Computed values

Calculations on BaC2 (R-3m) with PBEsol yield a theoretical smallest direct gap of 2.025 eV.

With HSEsol, we obtain for TiO2 (Fd-3m) a theoretical smallest direct gap of 4.855 eV. In experiments on TiO2 (anatase, I41/amd), the smallest direct gap is 3.98 eV (experiment quoted from earlier work).